Cd4HgTe5 [I-4], +1% biaxial strain in the (001) plane; GGA-PBEsol; unit-cell parameter a 10.37 Å; unit-cell parameter c 6.404 Å; ρ 6.214 g cm⁻³; avg. NN distance r$_{NN}$ 2.816 Å; minimum distance from Cd to its nearest neighbors 2.815 Å; longest Cd–X distance (X = first-shell neighbor) 2.816 Å
Cu$_2$PbGeSe$_4$ [I$\bar{4}$]; RPBE; volume 28.3 Å^3/atom
Ni$_3$Pd [P$\bar{6}$m2]; MACE-MPA-0 (machine-learned potential); lowest zone-center optical phonon frequency (negative if imaginary) 81.89 cm^-1
L10 FePd [P4/mmm], spins ferromagnetic; GGA-PBEsol; unit-cell parameter a 2.665 Å; unit-cell parameter c 3.709 Å; ρ 10.22 g cm⁻³; avg. NN distance r$_{NN}$ 2.644 Å [experiment: FePd (L1_0, P4/mmm): a = 2.73, c = 3.73 Å (small primitive tetragonal cell)]
CuGeAl2Te5 [P3m1]; SCAN; calculated band gap 0.00 eV
ThCN [C2/m]; r²SCAN; static ε$_r$ 19.5
breithauptite (NiSb) [P63/mmc]; GGA-PBEsol; volume 17.1 Å^3/atom [experiment: volume 17.22 Å³/atom (diffraction)]
Li$_2$TaSbO$_6$ [R3]; MACE-MPA-0 (machine-learned potential); volume 10.8 Å^3/atom
AgLiBi$_2$O$_6$ [R3]; MACE-MPA-0 (machine-learned potential); lowest zone-center optical phonon frequency (negative if imaginary) 61.58 cm^-1
GeSi$_2$O$_6$ [C2], ε_[100] = +2%, uniaxial; GGA-PBE; E(ε) − E(0) 1.082 meV/atom; applied uniaxial stress (σ > 0 for tension) 1.275 GPa
zinc-blende GaBi [F$\bar{4}$3m]; GGA-PBE; unit-cell parameter a 6.454 Å; ρ 6.887 g cm⁻³; avg. NN distance r$_{NN}$ 2.795 Å; minimum distance from Bi to its nearest neighbors 2.795 Å; longest Bi–X distance (X = first-shell neighbor) 2.795 Å
ordered Mo$_{0.5}$W$_{0.5}$AlN$_2$ [P3m1], ε_[0001] = +1.5%, uniaxial; SevenNet-0 (machine-learned potential); volume 11.7 Å^3/atom
trigonal Al1 Bi3 In2 [P3m1]; MACE-MPA-0 (machine-learned potential) (remark: without LO-TO splitting); highest optical phonon frequency at Γ 230 cm^-1
PtPd2NiGe4 [Pm]; GGA-PBEsol; DOS near E$_F$ (about ±0.2 eV) 0.297 states/eV per atom
Ga3Al5N8 [P3m1], P3m1 order with 12% unlike pairs; LDA (remark: doubtful: it includes the strain energy of another functional's geometry); formation energy -1.32 eV/atom
MgZnO2 [R3m]; r²SCAN; formation energy -2.23 eV/atom
ordered Ge$_{0.1}$Sn$_{0.9}$ [R3m]; MACE-MPA-0 (machine-learned potential); isotropic shear modulus μ (Hill approximation) 10.82 GPa; polycrystalline Young's modulus (Hill) 29.57 GPa; elastic stiffness constant C$_{11}$ 52.39 GPa; elastic stiffness constant C$_{12}$ 30.09 GPa; elastic stiffness constant C$_{13}$ 27.63 GPa; elastic stiffness constant C$_{33}$ 54.53 GPa
HfZr$_2$NbO$_8$ [Pmm2], ε_[001] = -1.6%, uniaxial; MACE-MPA-0 (machine-learned potential); volume 11.3 Å^3/atom
Ba2LiScO4 [P4/mmm], +0.5% biaxial strain in the (001) plane; MACE-MPA-0 (machine-learned potential); E(ε) − E(0) 0.466 meV/atom; ⟨σ$_∥$⟩ (tension positive) 0.836 GPa
Si2CO6 [C2]; GGA-PBEsol; minimum distance from O to its nearest neighbors 1.388 Å; longest O–X distance (X = first-shell neighbor) 1.617 Å
WC-type NbN [P$\bar{6}$m2]; LAK; volume 11.1 Å^3/atom [experiment: volume 10.44 Å³/atom (diffraction)]
vacancy-ordered double perovskite Rb2SnCl6 [Fm-3m], +3% uniaxial strain along [110]; WC; conduction-band effective mass 0.50 m_0
Gd$_2$Ru$_{12}$As$_7$ [P$\bar{3}$]; PBE+U; formation energy -0.35 eV/atom
Sc$_2$AlN$_3$ [P$\bar{3}$m1]; GGA-PBE; ρ 4.181 g cm⁻³; avg. NN distance r$_{NN}$ 2.181 Å; unit-cell parameter a 3.100 Å; unit-cell parameter c 15.17 Å; avg. NN distance at the Al site (6 neighbors) 2.126 Å
SrSbBr [Fdd2]; GGA-PBEsol; volume 33.5 Å^3/atom
Ba$_6$AgIn [P$\bar{6}$m2], at 1 GPa; GGA-PBEsol; unit-cell parameter a 7.863 Å; ρ 5.544 g cm⁻³; longest In–X distance (X = first-shell neighbor) 3.934 Å; relative change in volume ΔV/V$_0$ -5.681 %
LiVF$_4$ [I4$_1$/a], AFM, alternating (001) planes; revPBE; largest local spin magnetic moment μ$_{spin}$ 1.796 μ_B
ordered Mg$_{0.5}$Cd$_{0.5}$Ga$_2$O$_4$ [F$\bar{4}$3m]; HSE06@PBE; calculated minimum vertical band gap 3.883 eV
Li$_4$PdCdAl$_2$ [R3m]; PET-OMAD-S (machine-learned potential); volume 15.1 Å^3/atom
Nb$_3$TiO$_8$ [C2/m]; MACE-MPA-0 (machine-learned potential); isotropic shear modulus μ (Hill approximation) 71.52 GPa; polycrystalline Young's modulus (Hill) 192.9 GPa
TaP [P$\bar{6}$2m]; LAK; volume 18.3 Å^3/atom
ordered Na$_{0.5}$Li$_{0.5}$HgTe [P$\bar{3}$m1]; PET-OMat-S (machine-learned potential); volume 28.1 Å^3/atom